[optB86b-vdW] Co2CaGe2 (No. 139), (101) surface, 3.7-Å-thick slab: density of states within about 0.2 eV of the Fermi level = 1.008 states/eV per atom
[HSE06@PBE] Sn2S3Se (No. 12), two-dimensional structure, 1-layer slab: computed smallest direct gap = 1.950 eV
[PET-OMAD-S+D3(BJ) (machine-learned potential)] MoO3 (No. 40): volume = 15.3 Å³/atom; vs observed: MoO3 (Pnma): volume = 12.68 Å³/atom (293 K, diffraction)
[DFT-PBE] Heusler FeCo2Ge (Fm-3m), (110) surface, 4.1 Å film (remark: doubtful): density of states within about 0.2 eV of the Fermi level = 0.989 states/eV per atom
[RPBE] ZnSiN2 (No. 166), (11-20) surface, 8.5-Å-thick slab: electron affinity = 3.25 eV
[PBE+D3(BJ)] MoWSe2Te2 (No. 31), two-dimensional structure, thickness of 2 layers (remark: doubtful): work function = 4.18 eV
[PBE+D3(BJ)] CeOS (No. 156), two-dimensional structure, thickness of 2 layers: cleavage energy = 0.54 J/m2
[DFT-PBE] PdPtSi2 (No. 11), (010) surface, 5.3-Å-thick slab: surface energy = 1.34 J/m2
[DFT-PBEsol] Al4NiPt3 (No. 146), substitutional cobalt on the nickel site, 1 in every 4 substituted: lattice constant a = 6.807 Å, lattice constant c = 8.304 Å, mean distance from the doped site to its 7 nearest neighbours = 2.538 Å, change in volume per atom = -0.076 %
[DFT (LDA)] Mo2W, film with its surfaces parallel to the (010) planes, thickness ≈ 9 Å, indexed as {110} in the underlying cubic cell: work function = 4.95 eV
[DFT-PBE] rhombohedral Sb (No. 166): density of states within about 0.4 eV of the Fermi level = 0.234 states/eV per atom
[DFT-r2SCAN] chalcopyrite SnCdAs2: volume = 28.4 Å³/atom
[DFT-PBEsol] α-GeTe (R3m), (11-20) surface, 6.2 Å film: computed band gap = 0.40 eV; vs observed: bulk GeTe (R3m): optical gap = 0.8 eV (crystalline, approximate absorption edge, probably Burstein-shifted above the true gap)
[revPBE] In2BAs3 (No. 156), substitutional tin on the boron site, 1 in every 4, with +3% equibiaxial strain parallel to (0001) in the ordered crystal's frame (remark: doubtful: it includes the strain energy of another functional's geometry): substitution energy = -2.35 eV
[DFT-PBEsol] HgZnSe2 (P63mc), (10-10) surface, 3.6 Å film: electron affinity = 4.42 eV
[vdW-DF] MgO (No. 225), (001) surface, 6.4-Å-thick slab: electron affinity = 1.61 eV; vs observed: MgO (Fm-3m): electron affinity = 1 eV
[DFT-PBEsol] HfSiO4 (No. 65): computed widest gap near the Fermi level = 1.796 eV, computed gap between filled and empty levels = 1.796 eV; vs observed: HfSiO4 (amorphous): band gap = 6.0 eV
[DFT-r2SCAN] AlSc5N6 (No. 10), substitutional magnesium on the scandium site (site 3 of 3), 20% Mg substitution: computed widest gap near the Fermi level = 0.988 eV, computed gap between filled and empty levels = 0.000 eV
[r2SCAN+rVV10] Al3NiPt (No. 156) (remark: doubtful: it includes the strain energy of another functional's geometry): energy of formation = -0.85 eV/atom
[HSE06@PBE] CaCdSn2O6 (R3): computed band gap = 3.42 eV
[DFT-r2SCAN] BP, substitutional germanium on the boron site in a sheet, 1 in every 16 substituted (remark: doubtful): electron affinity = 5.02 eV
[rev-vdW-DF2] Mn2P2As3Br2Cl (No. 8): mean distance from Cl to its 2 nearest neighbours = 2.442 Å, mean distance from Br to its 2 nearest neighbours = 2.599 Å
[DFT-PBEsol] GaAgCaSb2 (No. 156), (11-20) surface, 6.8-Å-thick slab: surface energy = 0.51 J/m2
[DFT-PBEsol] anti-CdI2-type Ti2O (P-3m1), (11-20) surface, 7.4 Å film: work function = 3.19 eV
[DFT-PBEsol] Mg3Li2As2Se (No. 123), substitutional antimony on the magnesium site (9-fold site), 8.33% Sb substitution: lattice constant a = 3.877 Å, lattice constant c = 9.976 Å, mean distance from the doped site to its 9 nearest neighbours = 2.833 Å, change in volume per atom = 1.685 %
[DFT-PBE] Ag2BrI (No. 160), (11-20) surface, 4.5-Å-thick slab: computed smallest direct gap = 2.067 eV
[r2SCAN+rVV10] GeH (P-3m1), sheet, 1 layer: electron affinity = 3.43 eV
[DFT-PBEsol] MoTaN2 (No. 164), (10-10) surface, 5.0-Å-thick slab (remark: doubtful): density of states within about 0.2 eV of the Fermi level = 0.387 states/eV per atom
[MACE-MPA-0 (machine-learned potential)] MoW2S6 (No. 8), neutral tungsten-on-sulfur antisite (site 2 of 6), supercell size: 36 atoms, reference: pure elements (remark: doubtful: it includes the strain energy of another functional's geometry): defect formation energy = 5.61 eV
[DFT (LDA)] Pb2SeS (P4/mmm): computed smallest direct gap = 0.210 eV; vs observed: PbS0.5Se0.5 (alloy, Fm-3m): band gap = 0.33 eV (300 K)
[DFT-PBE] AlTi2C MAX phase: lattice constant a = 3.066 Å, lattice constant c = 13.74 Å; vs observed: a = 3.04, c = 13.6 Å (powder, XRD)
[DFT-r2SCAN] wurtzite AlAs (P63mc), (11-20) surface, 8.0 Å film: ionization energy = 5.81 eV; vs observed: AlAs (F-43m): ionisation energy = 6 eV